First-principles data

formula	symmetry	case	expt.	functional	remark	result
MgZnO2	P3m1, #156	-	MgZnO2 (alloy, P63mc): band gap = 4.5 eV (film)	HSE06@PBE	-	calculated smallest direct gap 3.465 eV
GeSe (germanium selenide)	-	atomically thin sheet, +2.25% equibiaxial in-plane strain	-	PET-OMat-S (machine-learned potential)	doubtful: it relaxed to a cell whose proportions differ from the given one's by over 8%; without LO-TO splitting	highest-frequency Γ mode without LO–TO splitting 237 cm^-1
TiW	R-3m, #166	-	-	PW91	-	density of states within about 0.2 eV of the Fermi energy 1.512 states/eV per atom; ⟨v_F⟩ 3.724 10⁵ m/s
ScIn2GaN4	Cmmm, #65	-	-	PET-OMat-S (machine-learned potential)	-	volume 12.0 A^3/atom
Ru4GeSi3	R3, #146	-	-	PBEsol	-	formation energy -0.60 eV per atom
Sr2HfTiO6	I4/m, #87	-	-	PBE	-	volume 13.1 A^3/atom
PbSi4C5	P3m1	-	-	PET-OMAD-S (machine-learned potential)	without LO-TO splitting	highest-frequency Γ mode without LO–TO splitting 898 cm^-1
LiPb2O6I	Fm-3m	+1.5% biaxial strain in the (111) plane	-	AM05	-	calculated E_gap 2.01 eV
HgZnSeTe	R3m, #160	biaxially strained by -1.2% in the (0001) plane	-	Stillinger-Weber (force field)	-	frequency of the lowest Γ-point optical mode (negative values denote imaginary frequencies) 56.50 cm^-1
HfZr2Se6	P-3m1, #164	-	-	PBE	doubtful	density of states within about 0.2 eV of the Fermi energy 0.392 states/eV per atom
Ge3C	P3m1	-	-	LDA	-	density of states within about 0.2 eV of the Fermi energy 0.149 states/eV per atom
AuZn	Pm-3m, #221	fixed MnZn cell	unstrained AuZn (CsCl type, Pm-3m): band gap = 0 eV (a metal, no gap)	BLYP	-	calculated E_gap 0.00 eV
cubic potassium borohydride	F-43m, #216	[110] axis strained uniaxially by +1%	-	r²SCAN	-	calculated E_gap 6.54 eV
PtS-type platinum(II) oxide	-	-	density = 14.1 g/cm³, a = 3.046, c = 5.351 Å (tetragonal)	r²SCAN	-	volumetric mass density 13.61 g/cm³; mean nearest-neighbor separation 2.045 angstrom; unit-cell edge length a 3.124 angstrom; unit cell dimension c 5.280 angstrom; average distance from the O site to its 4 nearest neighbors 2.045 angstrom
Li2MgSb	P4/mmm, #123	fixed Li2MgBi cell	-	PET-OMAD-S (machine-learned potential)	-	frequency of the lowest Γ-point optical mode (negative values denote imaginary frequencies) 119.8 cm^-1
Li5MoNAs2	P4/mmm, #123	-	-	LDA	-	volume 12.8 A^3/atom